Crystal	Space group	Case	Theory	Remark	Result	experiment
BaGaS4Sb	P2_1/m, monoclinic	substitutional zinc on the gallium site (Zn_{Ga}), 1 in 4	r2SCAN	-	calculated largest spacing between adjacent energy levels near the Fermi level 2.083 eV; calculated E_LUMO − E_HOMO 0.000 eV	-
gamma-GaSe	R3m	V substituting for Ga (site 2 of 2), 7.14% V	r2SCAN+rVV10	-	calculated largest spacing between adjacent energy levels near the Fermi level 0.849 eV; calculated E_LUMO − E_HOMO 0.849 eV	undoped GaSe (R3m): band gap = 2.0 eV
ordered Mg0.4Cd0.6S0.8Te0.2	I-4m2, tetragonal	-	HSE06	-	calculated largest spacing between adjacent energy levels near the Fermi level 1.714 eV; calculated E_LUMO − E_HOMO 1.714 eV	-
Al5P4As	Cm	neutral As-on-P antisite (site 1 of 4), 50-atom cell	DD-r2SCANH	-	calculated largest spacing between adjacent energy levels near the Fermi level 2.489 eV; calculated E_LUMO − E_HOMO 2.489 eV	-
ordered Mg1.75Cd0.25GeO4	Cmm2, orthorhombic	close pair	PBE0+SOC	-	calculated largest spacing between adjacent energy levels near the Fermi level 5.189 eV; calculated E_LUMO − E_HOMO 5.189 eV	-
chalcopyrite MgP2Si	-	substitutional hafnium on the magnesium site (Hf_{Mg}), 1 in 10	DD-RSH-CAM	doubtful: the moment doesn't fit the electron count, so bands are partly filled on this k-mesh	calculated largest spacing between adjacent energy levels near the Fermi level 1.289 eV; calculated E_LUMO − E_HOMO 0.000 eV; net spin magnetization integrated over the cell 1.75 μB; highest spin magnetic moment among all atomic sites 0.743 μB	undoped MgP2Si (chalcopyrite, I-42d): band gap = 2.03 eV
Hf5SSe9	P1	I substituting for Se (site 7 of 9), 1 in 18	r2SCAN+D3(BJ)	-	calculated largest spacing between adjacent energy levels near the Fermi level 0.904 eV; calculated E_LUMO − E_HOMO 0.000 eV	-
Al4As3Sb	I-42m	P substituting for As (site 1 of 2), 1 in 15	rSCAN	-	calculated largest spacing between adjacent energy levels near the Fermi level 1.458 eV; calculated E_LUMO − E_HOMO 1.458 eV	-
Ga4Al2PAs5	R3	-	GW (G₀W₀@r2SCAN)	-	calculated largest spacing between adjacent energy levels near the Fermi level 1.720 eV; calculated E_LUMO − E_HOMO 1.720 eV	-
ordered In0.25Ga0.5Al0.25As	I-42m, tetragonal	substitutional silicon on the arsenic site (Si_{As}), 1 in 16	PBEsol	-	calculated largest spacing between adjacent energy levels near the Fermi level 0.364 eV; calculated E_LUMO − E_HOMO 0.000 eV	-
α-CaH2	-	neutral interstitial helium atom (He_{i}), 24-atom cell	HSE06@PBE	-	calculated largest spacing between adjacent energy levels near the Fermi level 4.127 eV; calculated E_LUMO − E_HOMO 4.127 eV	-
magnesium beryllium zinc telluride (MgBeZn2Te4)	P3m1, trigonal	neutral vacancy on the tellurium sublattice (V_{Te}) (next to 3 Mg and 1 Zn), 32-atom cell	DD-PBE0	-	calculated largest spacing between adjacent energy levels near the Fermi level 2.078 eV; calculated E_LUMO − E_HOMO 2.078 eV	-
rubidium niobium chloride (RbNbCl6)	R-3m, rhombohedral	substitutional cesium on the rubidium site (Cs_{Rb}), 25% Cs	revPBE0+SOC	doubtful: it relaxed to a cell whose proportions differ from the given one's by over 8%	calculated largest spacing between adjacent energy levels near the Fermi level 4.210 eV; calculated E_LUMO − E_HOMO 4.210 eV	-
ordered AgGaS0.5Te1.5	C2, monoclinic	neutral vacancy on the gallium sublattice (V_{Ga}), 32-atom cell	HSE06	-	calculated largest spacing between adjacent energy levels near the Fermi level 1.210 eV; calculated E_LUMO − E_HOMO 0.000 eV	-
ordered Mg0.4Zn0.6S0.6Te0.4	R3m, rhombohedral	neutral vacancy on the sulfur sublattice (V_{S}) (site 1 of 3), 30-atom cell	DD-r2SCANH	-	calculated largest spacing between adjacent energy levels near the Fermi level 1.767 eV; calculated E_LUMO − E_HOMO 1.767 eV	-
Ga2GeO4	Ama2, orthorhombic	-	r2SCAN0	-	calculated largest spacing between adjacent energy levels near the Fermi level 5.676 eV; calculated E_LUMO − E_HOMO 5.676 eV	-
K2Li2HfSe4	C2/m	neutral K vacancy, 27-atom cell	mBEEF	-	calculated largest spacing between adjacent energy levels near the Fermi level 1.600 eV; calculated E_LUMO − E_HOMO 0.000 eV	-
Cd6S5Te	Cm, monoclinic	neutral vacancy on the sulfur sublattice (V_{S}) (site 3 of 5), 36-atom cell	HSE06	-	calculated largest spacing between adjacent energy levels near the Fermi level 1.726 eV; calculated E_LUMO − E_HOMO 1.726 eV	-
Gd3BiO7	Cmcm	-	DD-RSH-CAM	-	calculated largest spacing between adjacent energy levels near the Fermi level 3.306 eV; calculated E_LUMO − E_HOMO 3.306 eV; highest spin magnetic moment among all atomic sites 6.999 μB	-
CMgN2	R-3m, rhombohedral	-	LC-ωPBE	-	calculated largest spacing between adjacent energy levels near the Fermi level 10.52 eV; calculated E_LUMO − E_HOMO 10.52 eV	-
black P2Zn	-	-	HSE12	-	calculated largest spacing between adjacent energy levels near the Fermi level 1.693 eV; calculated E_LUMO − E_HOMO 1.693 eV	band gap = 1.6 eV (a direct gap, at an unstated temperature, from exciton absorption spectra)
CsScCdCl6	P312	-	PBEsol	-	calculated largest spacing between adjacent energy levels near the Fermi level 3.633 eV; calculated E_LUMO − E_HOMO 3.633 eV	-
In2Ga5P6As	P1	-	HSE06	-	calculated largest spacing between adjacent energy levels near the Fermi level 1.832 eV; calculated E_LUMO − E_HOMO 1.832 eV	-
lithium calcium arsenide (LiCaAs)	P4/nmm, tetragonal	neutral arsenic-on-lithium antisite (As_{Li}), 24-atom cell	HSE06	-	calculated largest spacing between adjacent energy levels near the Fermi level 1.102 eV; calculated E_LUMO − E_HOMO 1.102 eV	-